Calculated properties

Si6SnGe5 (P31m) was studied in r2SCAN (remark: doubtful), where its relative permittivity εr (electronic contribution, averaged over directions) equals 13.22 and its long-wavelength refractive index n∞ averaged over polarisation directions equals 3.636.
Within PBEsol, bcc indium metal(111) (film thickness 10.7 Å) is found to have an average distance from each atom to its closest neighbor of 3.081 Å, a z_max − z_min of the slab's atomic positions of 8.938 Å and a shortest interatomic contact of 2.936 Å.
Within vdW-DF-cx, Mn substituting for W (site 4 of 4) in W4Ni3 (Fmm2) (25% Mn) is found to have an electronic density of states near the Fermi level (within about 0.4 eV) of 0.933 states/eV per atom, a spin polarization near the Fermi level of -5.16 %, a total spin magnetic moment of the cell of 2.534 μB and a largest atomic spin magnetic moment of 2.364 μB.
orthorhombic ZrTiSi4(010) (Amm2, No. 38) (film thickness 5.4 Å) was studied in optB88-vdW (remark: doubtful: it includes the strain energy of another functional's geometry), where its surface formation energy equals 2.09 J m-2.
Ga2NAs (R3m) was studied in PBEsol, where its cell parameter a equals 3.582 Å, its lattice parameter c equals 18.38 Å, its crystal density equals 5.572 g/cm³, its average distance from each atom to its closest neighbor equals 2.097 Å and its shortest interatomic contact equals 1.938 Å.
Within RPBE, bcc elemental iron is found to have a magnetization M of 2.18 μ_B/atom. Experiment gives Fe (Im-3m) a saturation moment per atom of 2.221 μB (0 K).
wurtzite boron monophosphide was studied in r2SCAN, where its cell volume per atom equals 11.7 Å^3/atom. In the lab, BP (F-43m) shows a volume of 11.77 Å³/atom (diffraction).
rhombohedral Sc4Zr2TiO12 (R-3, No. 148) was studied in PBE, where its formation enthalpy equals -3.34 eV/atom.
A substitutional O impurity at the N site (site 6 of 6) in trigonal Ta2Nb3VN6 (P3m1, No. 156) (5.56% O substitution) was studied in r2SCAN, where its cell parameter a equals 2.922 Å, its lattice parameter c equals 17.07 Å, its mean distance between the dopant and its 6 nearest neighbours equals 2.206 Å and its relative change in volume per atom equals 0.143 %.
Within EAM (force field), tetragonal FeCoNi (I4mm, No. 107) is found to have a G_Hill of 56.18 GPa, a VRH-averaged elastic modulus E of 150.4 GPa, an elastic stiffness coefficient c11 of 264.6 GPa, an elastic stiffness coefficient c12 of 60.43 GPa, an elastic stiffness coefficient c13 of 143.2 GPa and an elastic stiffness coefficient c33 of 173.8 GPa. In experiments on FeCoNi (alloy, Fm-3m), the Young's modulus is 174 GPa (isotropic average from single-crystal sound velocities). In experiments on FeCoNi (Fm-3m), the shear modulus is 60 GPa (polycrystal).
Within r2SCAN, the (010) surface of TiNbO4 (Cmmm) (10.2 Å film) is found to have an electronic density of states near the Fermi level (within about 0.2 eV) of 0.589 states/eV per atom.
orthorhombic FeB (iron monoboride) (Cmcm, No. 63) was studied in r2SCAN, where its electronic density of states near the Fermi level (within about 0.4 eV) equals 0.530 states/eV per atom, its spin polarization near the Fermi level equals -45.68 % and its largest atomic spin magnetic moment equals 1.866 μB. Experimentally, FeB (Pnma) has an ordered moment of 1.1 μB (for Fe, 4 K, magnetisation).